Simulation summary

When InYAl2N4 [P3m1] (-3% biaxial strain in the (0001) plane) is calculated with GGA-PBEsol, the a-axis lattice constant is 3.269 Å, the c-axis lattice parameter is 11.17 Å, the density ρ is 5.036 g/cc, the average nearest-neighbor distance is 1.973 Å, the minimum distance from Y to its nearest neighbors is 2.123 Å and the maximum distance from Y to its first-shell neighbors is 2.261 Å.

We ran GGA-PBEsol on BeCd3S4 [I-42m] (+1% uniaxial strain along [110]) and found that its electron effective mass is 0.17 m₀.

When Cs<sub>2</sub>TiBr<sub>4</sub>I<sub>2</sub> [Immm] is calculated with GGA-PBEsol, the heat of formation is -1.59 eV atom⁻¹.

We ran GGA-PBEsol on Li<sub>4</sub>Sc<sub>2</sub>Al<sub>2</sub>Se<sub>3</sub>S<sub>5</sub> [P1] and found that its electron effective mass is 1.06 m₀.

When Co<sub>8</sub>Ni [I4/mmm] is calculated with EAM (force field), the bulk elastic modulus is 177 GPa.

We ran HSE06 on RhAu<sub>5</sub> [C2/m] and found that its heat of formation is 0.09 eV atom⁻¹.

We ran r²SCAN on Nb<sub>5</sub>MoSn<sub>2</sub> [P-4m2] (-2% isotropic strain within the (001) plane) and found that its calculated band gap is 0.00 eV.

When C<sub>3</sub>H<sub>7</sub>NO<sub>2</sub> [P-1] is calculated with r2SCAN+D3(BJ)-ATM, the electron effective mass is 2.13 m₀.

When C<sub>5</sub>H<sub>3</sub>Br<sub>2</sub>N [Fmm2] is calculated with r2SCAN+rVV10, the heat of formation is -0.03 eV atom⁻¹.

When Gd<sub>2</sub>Pt<sub>5</sub>Si<sub>2</sub> [P4/mmm] is calculated with GGA-PBEsol, the density ρ is 14.61 g/cc, the average nearest-neighbor distance is 2.587 Å, the a-axis lattice constant is 4.137 Å, the c-axis lattice parameter is 8.941 Å and the mean distance between the Gd site and its first-shell neighbors is 3.059 Å.

When LaCo<sub>2</sub>Ge<sub>2</sub> [I4/mmm] is calculated with LDA, the mean density of states in a window of roughly ±0.4 eV centred on E<sub>F</sub> is 0.857 states/eV per atom.

When NiBi2O6 [P42/mnm] (spins ferromagnetic) is calculated with BEEF-vdW (remark: doubtful: it includes the strain energy of another functional's geometry), the heat of formation is -0.82 eV atom⁻¹.

We ran MACE-MPA-0+D3(BJ) (machine-learned potential) on C<sub>10</sub>H<sub>24</sub>N<sub>2</sub>O<sub>4</sub> [C2/m] and found that its cell volume per atom is 8.9 Å³ per atom. In experiments on it, the volume is 9.15 Å³/atom (298 K, diffraction).

When CaSO<sub>4</sub> (anhydrous calcium sulfate) [I4<sub>1</sub>/a] is calculated with GGA-PBEsol (remark: doubtful), the m<sub>h</sub>* (harmonic average over directions) is 4.919 m₀.

We ran r2SCAN+D3(BJ) on C<sub>12</sub>H<sub>12</sub>S<sub>4</sub> [P2<sub>1</sub>/c] (P = 4 GPa) and found that its m<sub>h</sub>* (harmonic average over directions) is 0.622 m₀.

We ran HSE12 on PdTeO<sub>3</sub> [P2<sub>1</sub>/m] ((001) biaxial strain, ε<sub>∥</sub> = +2%, ε<sub>⊥</sub> = 0) and found that its strong optical absorption onset E<sub>onset</sub> at 10 μm⁻¹ is 3.867 eV, its power reflection coefficient at 589 nm is 14.61 %, its RI at 589 nm is 2.238, its extinction coefficient k at 589 nm is 0.000, its RI at 193 nm is 2.525 and its extinction coefficient k at 193 nm is 1.525.